{"formula": "hexagonal UReB3", "sg": "P6_3/mmc", "case": "biaxial ε∥ = +3.6%, (0001) plane", "xc": "r2SCAN", "length of lattice vector a [angstrom]": 5.243, "c [angstrom]": 5.021, "mass per unit volume [g cm⁻³]": 12.69, "average nearest-neighbor distance [angstrom]": 2.067, "shortest center-to-vertex distance in the U coordination polyhedron [angstrom]": 2.668, "distance from uranium to the furthest atom in its first coordination sphere [angstrom]": 2.710, "experimental value": "unstrained UReB3 (P63/mmc): a = 5.083, c = 5.095 Å (diffraction)"}
{"formula": "orthorhombic HgBr2", "sg": "Cmc2_1", "case": "at 3 GPa", "xc": "r²SCAN+D3(BJ)", "length of lattice vector a [angstrom]": 3.963, "c [angstrom]": 11.85, "mass per unit volume [g cm⁻³]": 7.425, "average nearest-neighbor distance [angstrom]": 2.793, "shortest center-to-vertex distance in the Br coordination polyhedron [angstrom]": 2.792, "distance from bromine to the furthest atom in its first coordination sphere [angstrom]": 2.794, "experimental value": "HgBr2 (Cmc21): a = 4.628, b = 6.802, c = 12.476 Å (diffraction, on the paper's own axes); HgBr2 (rhombic, Cmc21) at ambient pressure: density = 6.109 g/cm³ (298 K)"}
{"formula": "monoclinic ordered Pd2Al1.5Ga1.5", "sg": "P2/c", "xc": "r2SCAN", "length of lattice vector a [angstrom]": 5.187, "length of lattice vector b [angstrom]": 8.448, "c [angstrom]": 7.307, "mass per unit volume [g cm⁻³]": 7.423, "average nearest-neighbor distance [angstrom]": 2.529, "β angle of the conventional unit cell [degrees]": 90.01}
{"formula": "rock-salt ZrN", "xc": "r2SCAN", "length of lattice vector a [angstrom]": 4.588, "mass per unit volume [g cm⁻³]": 7.238, "average nearest-neighbor distance [angstrom]": 2.294, "shortest center-to-vertex distance in the Zr coordination polyhedron [angstrom]": 2.294, "distance from zirconium to the furthest atom in its first coordination sphere [angstrom]": 2.294, "experimental value": "a = 4.6 Å (fcc), density = 7.09 g/cm³ (fcc)"}
{"formula": "A15 V3Au", "xc": "r2SCAN", "length of lattice vector a [angstrom]": 4.845, "mass per unit volume [g cm⁻³]": 10.22, "average nearest-neighbor distance [angstrom]": 2.494, "shortest center-to-vertex distance in the Au coordination polyhedron [angstrom]": 2.708, "distance from gold to the furthest atom in its first coordination sphere [angstrom]": 2.708, "experimental value": "a = 4.88 Å (A15)"}
{"formula": "orthorhombic NaSbO3", "sg": "Cmcm", "case": "[010] axis strained uniaxially by +1%", "xc": "r2SCAN", "length of lattice vector a [angstrom]": 7.627, "length of lattice vector b [angstrom]": 7.794, "c [angstrom]": 7.719, "mass per unit volume [g cm⁻³]": 5.580, "average nearest-neighbor distance [angstrom]": 2.057, "shortest center-to-vertex distance in the Sb coordination polyhedron [angstrom]": 1.972, "experimental value": "unstrained NaSbO3 (brizziite, R-3): density = 4.82 g/cm³ (specific gravity)"}
{"formula": "tetragonal SeO3", "sg": "P-42_1c", "case": "at 2 GPa", "xc": "r²SCAN+D3(BJ)", "length of lattice vector a [angstrom]": 9.407, "c [angstrom]": 4.848, "mass per unit volume [g cm⁻³]": 3.932, "average nearest-neighbor distance [angstrom]": 1.639, "experimental value": "SeO3 (P-421c) at ambient pressure: a = 9.636, c = 5.28 Å (diffraction), density = 3.44 g/cm³"}
{"formula": "cubic Pb3WO6", "sg": "Fm-3m", "xc": "r2SCAN", "length of lattice vector a [angstrom]": 8.607, "mass per unit volume [g cm⁻³]": 9.390, "average nearest-neighbor distance [angstrom]": 2.191, "shortest center-to-vertex distance in the Pb coordination polyhedron [angstrom]": 2.386, "distance from lead to the furthest atom in its first coordination sphere [angstrom]": 3.052}
{"formula": "trigonal K3BiAs6Se12", "sg": "P-3", "case": "[1-100] axis strained uniaxially by +1%", "xc": "r2SCAN", "length of lattice vector a [angstrom]": 9.913, "c [angstrom]": 7.855, "mass per unit volume [g cm⁻³]": 4.306, "average nearest-neighbor distance [angstrom]": 2.561, "shortest center-to-vertex distance in the K coordination polyhedron [angstrom]": 3.298, "distance from potassium to the furthest atom in its first coordination sphere [angstrom]": 4.146, "experimental value": "unstrained K3BiAs6Se12 (P-3): a = 9.748, c = 7.652 Å (single crystal)"}
{"formula": "monoclinic Ba2Ir3O8", "sg": "C2/m", "xc": "r2SCAN", "length of lattice vector a [angstrom]": 11.93, "length of lattice vector b [angstrom]": 6.471, "c [angstrom]": 5.465, "mass per unit volume [g cm⁻³]": 8.228, "average nearest-neighbor distance [angstrom]": 2.095, "β angle of the conventional unit cell [degrees]": 110.5}
{"formula": "orthorhombic GeH3Cl", "sg": "Cmc2_1", "xc": "HSE06+D3", "length of lattice vector a [angstrom]": 7.226, "length of lattice vector b [angstrom]": 5.603, "c [angstrom]": 8.400, "mass per unit volume [g cm⁻³]": 2.170, "average nearest-neighbor distance [angstrom]": 1.651, "shortest center-to-vertex distance in the Ge coordination polyhedron [angstrom]": 1.515}
{"formula": "monoclinic InGaTeS", "sg": "Pm", "case": "Pm configuration, 0% heteroatomic pairs", "xc": "HSE06+D3", "length of lattice vector a [angstrom]": 6.939, "length of lattice vector b [angstrom]": 3.976, "c [angstrom]": 8.713, "mass per unit volume [g cm⁻³]": 4.910, "average nearest-neighbor distance [angstrom]": 2.538}
{"formula": "Sm4SbSe3", "sg": "I4/mmm", "xc": "PBEsol", "length of lattice vector a [angstrom]": 6.066, "c [angstrom]": 12.10, "mass per unit volume [g cm⁻³]": 7.160, "average nearest-neighbor distance [angstrom]": 2.998, "shortest center-to-vertex distance in the Se coordination polyhedron [angstrom]": 2.950, "distance from selenium to the furthest atom in its first coordination sphere [angstrom]": 3.034}
{"formula": "trigonal Ti2TaV3C4", "sg": "P-3m1", "xc": "r2SCAN", "length of lattice vector a [angstrom]": 3.044, "c [angstrom]": 14.50, "mass per unit volume [g cm⁻³]": 6.817, "average nearest-neighbor distance [angstrom]": 2.064}
{"formula": "rhombohedral ordered AlAs0.4Sb0.6", "sg": "R-3m", "case": "[0001] axis strained uniaxially by -1%", "xc": "r2SCAN", "length of lattice vector a [angstrom]": 3.856, "c [angstrom]": 49.45, "mass per unit volume [g cm⁻³]": 5.084, "average nearest-neighbor distance [angstrom]": 2.720, "shortest center-to-vertex distance in the Al coordination polyhedron [angstrom]": 2.641, "distance from aluminum to the furthest atom in its first coordination sphere [angstrom]": 2.891}
{"formula": "rhombohedral NiMoF6", "sg": "R-3", "case": "[0001] axis strained uniaxially by +2.4%", "xc": "HSE06", "length of lattice vector a [angstrom]": 5.146, "c [angstrom]": 14.23, "mass per unit volume [g cm⁻³]": 4.101, "average nearest-neighbor distance [angstrom]": 1.960, "shortest center-to-vertex distance in the Mo coordination polyhedron [angstrom]": 1.952, "distance from molybdenum to the furthest atom in its first coordination sphere [angstrom]": 1.952}
{"formula": "Ca3WO6", "sg": "P21/c", "case": "+2.4% uniaxial strain along [100]", "xc": "r2SCAN", "length of lattice vector a [angstrom]": 5.678, "length of lattice vector b [angstrom]": 5.786, "c [angstrom]": 9.767, "mass per unit volume [g cm⁻³]": 5.073, "average nearest-neighbor distance [angstrom]": 2.053, "shortest center-to-vertex distance in the W coordination polyhedron [angstrom]": 1.928, "experimental value": "Ca3WO6 (P21/c): a = 5.54, b = 5.79 Å (powder XRD, on the paper's own axes)"}
{"formula": "tetragonal SrIr2P2", "sg": "I4/mmm", "xc": "r2SCAN", "length of lattice vector a [angstrom]": 3.943, "c [angstrom]": 12.02, "mass per unit volume [g cm⁻³]": 9.489, "average nearest-neighbor distance [angstrom]": 2.541, "shortest center-to-vertex distance in the Sr coordination polyhedron [angstrom]": 3.271, "distance from strontium to the furthest atom in its first coordination sphere [angstrom]": 3.594}
{"formula": "orthorhombic Ni10SnSiSe4", "sg": "Cmmm", "xc": "r²SCAN+rVV10", "length of lattice vector a [angstrom]": 5.122, "length of lattice vector b [angstrom]": 17.83, "c [angstrom]": 5.123, "mass per unit volume [g cm⁻³]": 7.450, "average nearest-neighbor distance [angstrom]": 2.368, "shortest center-to-vertex distance in the Ni coordination polyhedron [angstrom]": 2.319}
{"formula": "triclinic Ag5Al4", "sg": "P-1", "xc": "r2SCAN", "length of lattice vector a [angstrom]": 5.014, "length of lattice vector b [angstrom]": 5.016, "c [angstrom]": 6.954, "mass per unit volume [g cm⁻³]": 7.280, "average nearest-neighbor distance [angstrom]": 2.736, "shortest Ag–X distance (X any atom) [angstrom]": 2.726}
{"formula": "Ta3Ru", "sg": "P4/mmm", "case": "+1.5% biaxial strain in the (001) plane", "xc": "r2SCAN", "length of lattice vector a [angstrom]": 3.252, "c [angstrom]": 6.480, "mass per unit volume [g cm⁻³]": 15.60, "average nearest-neighbor distance [angstrom]": 2.801, "shortest center-to-vertex distance in the Ta coordination polyhedron [angstrom]": 2.788, "distance from tantalum to the furthest atom in its first coordination sphere [angstrom]": 3.327}
{"formula": "CuZnGaSe3", "sg": "Cm", "xc": "r2SCAN", "length of lattice vector a [angstrom]": 6.893, "length of lattice vector b [angstrom]": 11.96, "c [angstrom]": 6.875, "mass per unit volume [g cm⁻³]": 5.414, "average nearest-neighbor distance [angstrom]": 2.390, "β angle of the conventional unit cell [degrees]": 109.4}
{"formula": "orthorhombic ScGa2AlN4", "sg": "Pmm2", "xc": "HSE06", "length of lattice vector a [angstrom]": 3.221, "length of lattice vector b [angstrom]": 6.534, "c [angstrom]": 4.503, "mass per unit volume [g cm⁻³]": 4.686, "average nearest-neighbor distance [angstrom]": 1.937}
{"formula": "rhombohedral Ta4MoSSe9", "sg": "R3m", "case": "biaxial ε∥ = +2.4%, (0001) plane", "xc": "r²SCAN+rVV10", "length of lattice vector a [angstrom]": 3.495, "c [angstrom]": 95.41, "mass per unit volume [g cm⁻³]": 7.714, "average nearest-neighbor distance [angstrom]": 2.584, "shortest center-to-vertex distance in the S coordination polyhedron [angstrom]": 2.496, "distance from sulfur to the furthest atom in its first coordination sphere [angstrom]": 2.496}